Formula & Symmetry & System & Functional & Remark & Result & lab value \\
\hline
NaCs3Cl4 & #221 & - & LDA & doubtful & hole effective mass (harmonic mean over directions) 1.239 m_e & - \\
ZrSiC2 & #160 & +2.25% [0001] uniaxial strain & PBEsol+SOC & - & average electron effective mass 0.49 m_e & - \\
AlBAs2 & #160 & - & PBEsol & - & lowest zone-center optical phonon frequency (negative if imaginary) 84.56 cm-1; average κL at 300 K 56.23 W/m-K; in-plane (⊥ c) lattice thermal conductivity at 300 K 60.66 W/m-K; directionally averaged lattice thermal conductivity at 300 K without isotope scattering 56.77 W/m-K & - \\
γ-lithium metaborate & - & (001) in-plane biaxial strain of +0.75% & HSE06@PBE & - & calculated lowest direct bandgap 9.294 eV & unstrained LiBO2 (P21/c): optical gap 7.56 eV (vacuum-UV transmission cutoff) \\
antifluorite magnesium germanide & - & - & HSE06 & - & calculated VBM–CBM gap 0.52 eV & band gap 0.54 eV (antifluorite, 298 K) \\
BiSc4Sb3 & #221 & - & LAK & doubtful: it includes the strain energy of another functional's geometry & formation energy referenced to the Fm-3m phases of ScSb and ScBi 3.565 meV per atom & - \\
W2AlN & P63/mmc & - & PBEsol & - & cell volume per atom 12.6 Å³ per atom & - \\
Cr3Si-type AlMo3 & - & at a pressure of 12 GPa & PBEsol & - & resistivity ρ at 300 K 15.6 μΩ-cm & AlMo3 (Pm-3n) at ambient pressure: resistivity 45.9 μΩ cm (293 K) \\